## tetragonal iron hafnium zirconium oxide (FeHf7Zr8O32) (#121)
DFT (r2SCAN) results
average volume per atom: 11.2 A^3/atom

## sulvanite-type copper tantalum selenide (#215)
r2SCANh results
calculated lowest direct bandgap: 2.93 eV
calculated band gap with SOC: 2.38 eV
density: 6.23 g/cm3
E_hull (compound itself excluded from the hull): -112 meV per atom
measured: band gap = 2.43 eV (powder, optical absorption)

## orthorhombic KLaSiO4 (#62)
an estimate of Ce³⁺'s light (r2SCAN+U ΔSCF and a learned potential's force constants) results
estimated ΔE_Stokes(Ce³⁺): 0.60 eV
estimated PL linewidth of each Ce(III) doublet component at room temperature: 327 meV

## orthorhombic rubidium bismuth zinc telluride (RbBiZnTe3) (#63)
r2SCAN+rVV10 results
density: 5.92 g/cm3
E_hull (compound itself excluded from the hull): 7 meV per atom
cohesive energy Ec: 2.73 eV per atom

## orthorhombic calcium yttrium oxide (Ca2YO3) (#71)
DFT (r2SCAN) results
compression modulus: 132 GPa

## monoclinic intermetallic SrMg9Al3 (#12)
DFT (r2SCAN) results
formation energy from the elements: -0.07 eV per atom

## Hf6FeGa2 (P-62m), (21-30) surface
DFT (r2SCAN) results
surface formation energy: 1.93 J m-2

## hexagonal intermetallic ScNiIn (#189)
DFT (r2SCAN) results
formation energy from the elements: -0.51 eV per atom